PBEsol gives ordered PbHf0.5Zr0.5O3 (P4/mmm) an atomic volume of 14.0 Å3/atom.
PET-OMat-S (machine-learned potential) predicts that zinc-blende ZnS has an atomic volume of 20.2 Å3/atom. Experimentally, it has a volume of 20.51 Å³/atom (diffraction).
PET-OMAD-S+D3(BJ) (machine-learned potential) gives ZnGeN2 (R3m) a softest optical mode frequency at q = 0 (negative if unstable) of 118.2 cm-1.
PBE gives MgZnSiGeO6 (R3) (+0.5% uniaxial strain along [0001]) an average lateral strain of -0.072 %.
PET-OMat-S (machine-learned potential) gives ordered Hf0.5Ti0.5NbN2 (P2/m) (-1% uniaxial strain parallel to [010]) an atomic volume of 10.8 Å3/atom.
PBE gives RuCoNi2Si8 (P2/m) (at 5 GPa) an atomic volume of 13.2 Å3/atom.
r2SCAN gives HfSn3O8 (I-42m) (at 2.5 GPa) a theoretical bandgap energy of 2.58 eV.
PBEsol predicts that SrMgTi2O6 (I4mm) has an atomic volume of 12.4 Å3/atom.
PET-OMat-S (machine-learned potential) predicts that CuSr2O3 (Immm) ((001) in-plane biaxial strain of +0.5%) has an atomic volume of 15.0 Å3/atom. Experiment gives unstrained CuSr2O3 (Immm) a volume of 14.54 Å³/atom (diffraction).
PBEsol predicts that ordered Sn0.2Si0.8C (P3m1) has a theoretical bandgap energy of 0.77 eV.
HSE06 predicts that ordered In0.75Ga0.25Te0.5Se0.5 (F222) (+2% uniaxial strain parallel to [001]) has a theoretical bandgap energy of 0.43 eV.
MACE-MPA-0+D3(BJ) (machine-learned potential) predicts that PbHfSr2O6 (Fm-3m) has a bulk modulus B of 147 GPa.
PBE gives CoPtPdMn (P4mm) an E_f of -0.05 eV atom⁻¹.
TPSS gives Pb2ZnNi (P-3m1) a density of states at the Fermi level of 0.393 states/eV per atom.
PBEsol gives ordered In0.5Ga0.5P0.5As0.5 (P3m1) a softest optical mode frequency at q = 0 (negative if unstable) of 52.08 cm-1.
WC gives InScO3 (R3c) a theoretical smallest direct gap of 2.652 eV.
AM05 predicts that GaAl3O6 (R3) (-1% uniaxial strain along [0001]) (remark: doubtful: it includes the strain energy of another functional's geometry) has a strain energy of -1.072 meV atom⁻¹.
PBE gives a 2D form of PtTiS2Te2 a density of states within about 0.2 eV of the Fermi energy of 0.360 states/eV per atom.
PBE+U gives FeLiBO3 (Cc) a net magnetization of 0.67 μB per atom.
PBEsol predicts that Sn2PbC3 (P3m1) (remark: doubtful) has a C44 of 66.89 GPa, a νH of 0.234, a polycrystalline P-wave velocity of 5.221 km s⁻¹, a speed of sound (shear waves, polycrystal) of 3.075 km s⁻¹ and a θD from the mean sound velocity of 397.0 K.
PBEsol gives Zr2PbSnO6 (Pmm2) (remark: doubtful: it includes the strain energy of another functional's geometry) an E_f of -2.52 eV atom⁻¹.
PBE+D3(BJ) predicts that ordered Sn0.75Si0.25 (P3m1) ((0001) in-plane biaxial strain of -3%) has an atomic volume of 30.1 Å3/atom.
Tersoff (force field) predicts that ordered Si0.5Ge0.5 (I-4m2) (+3% axial strain along [110] at fixed cross-section) (remark: without LO-TO splitting) has a highest optical phonon frequency at Γ of 488 cm-1. Experiment gives Si0.5Ge0.5 (diamond-type random alloy, Fd-3m) a highest zone-centre phonon of 490 cm⁻¹ (film, 300 K, Raman scattering).
LDA predicts that ordered MoSe1.5Te0.5 (P3m1) ((0001) in-plane biaxial strain of +0.5%) has an average electron effective mass of 0.54 m0.
MACE-MPA-0 (machine-learned potential) gives Ta2La3N3O4 (I-4m2) an atomic volume of 14.2 Å3/atom.
GLLB-SC predicts that wurtzite CdS (P63mc) (-1.6% biaxial strain in the (0001) plane) has a theoretical bandgap energy of 2.29 eV. In the lab, unstrained CdS (P63mc) shows a band gap of 2.4 eV (295 K).
PBE+U gives CrZnLi2F7 (Ima2) an atomic volume of 12.6 Å3/atom.
EAM (force field) gives Ni5CoFe4 (P4/mmm) a C44 of 105.6 GPa, a νH of 0.325, a polycrystalline P-wave velocity of 5.139 km s⁻¹, a speed of sound (shear waves, polycrystal) of 2.615 km s⁻¹ and a θD from the mean sound velocity of 389.3 K.
PBEsol predicts that Nb4VC2N3 (P-6m2) (-2.25% uniaxial strain along [11-20]) has a lattice parameter c of 14.04 angstrom, a mass density of 7.850 g cm⁻³, an average nearest-neighbor distance of 2.167 angstrom, a minimum first-shell distance around C of 2.117 angstrom, a longest center-to-vertex distance in the C coordination polyhedron of 2.201 angstrom and an average lateral strain of 0.546 %.
PBE gives Sn3GeSi2N8 (Imm2) a theoretical bandgap energy of 0.89 eV.
PET-OMat-S (machine-learned potential) predicts that MgMnAs2 (R3m) has an atomic volume of 24.0 Å3/atom.
LDA gives Ta2MgO6 (P-42_1m) an average electron effective mass of 1.20 m0.